At the r2SCAN level, LiBi in P-6m2 shows an average volume per atom of 24.3 A^3/atom. According to r²SCAN+rVV10, BiNa<sub>2</sub>Tl in Fm-3m, cubic has a net spin moment of 0.00 μ_B/atom. At the r²SCAN+rVV10 level, Cu<sub>2</sub>KSe<sub>2</sub> in I4/mmm, tetragonal shows an average volume per atom of 20.9 A^3/atom. In the lab, Cu2KSe2 (Fmmm) shows a volume of 21.91 Å³/atom (diffraction). According to r²SCAN+rVV10, ClGaTe in Cmc2<sub>1</sub>, orthorhombic has a wavenumber of the lowest optical phonon at the Γ point of 61 cm-1 and an ω<sub>max</sub>(Γ) with LO–TO splitting of 374 cm-1. According to PBEsol, Au<sub>4</sub>Sn<sub>5</sub> in R3m, rhombohedral (wavelength: 633, thickness: 10) has a volume-normalized absorption cross-section of a small spherical particle in water, averaged over λ = 400–700 nm of 9.8 μm² per μm³, a volume-normalized absorption cross-section of a small spherical particle in water, averaged over λ = 700–1350 nm of 2.2 μm² per μm³ and an imaginary part of the interband dielectric function averaged over 800–2500 nm of 60.9. At the r2SCAN level, CaCu<sub>2</sub>O<sub>4</sub>Sr in I4/mmm, tetragonal shows a hyperbolic bandwidth of 1.66 eV, a chroma √(a*² + b*²) of 15, a perceptual lightness L* of 52, an a* (+ red, − green) of 13, a b* value of 6 and a minimum plasma energy over polarizations of 0.49 eV. At the Boltzmann equation in PET-MAD (on a structure that the potential relaxed and DFT didn't) level, ZrO2 in P42/mnm (temperature: 600) shows a phonon mean free path at 50% cumulative lattice thermal conductivity at 600 K (BTE, machine-learning potential) of 9.3 nm. At the r2SCAN level, BiCuO2 in P21/m shows an optical permittivity ε<sub>opt</sub> of 6.44, a wavenumber of the lowest optical phonon at the Γ point of 58 cm-1, an ω<sub>max</sub>(Γ) with LO–TO splitting of 682 cm-1 and an average polar-mode frequency ⟨ω⟩ of 99 cm-1. According to QSGW with the vertex, RbTi2N3 in P-3m1 has a quasiparticle band gap from QSGW including vertex corrections of 1.91 eV and a vertex-corrected QSGW direct band gap of 2.42 eV. According to HSE06, Lu<sub>2</sub>SnTe<sub>4</sub> in Fd-3m, cubic has a calculated energy band gap of 1.22 eV. According to r²SCAN+rVV10, Ga<sub>2</sub>GeSe<sub>2</sub> in P3m1, trigonal has a highest hole effective mass in any crystal direction of 45.58 mₑ, a hole density-of-states effective mass of 1.14 mₑ, a vertical energy spacing from the valence band edge to the next band below of 0.00 eV and a smallest energy separation to the next band among states near the valence band maximum of 0.00 eV. According to r²SCAN+rVV10, ZrSn2S6 in C2/m has a net spin moment of 0.00 μ_B/atom.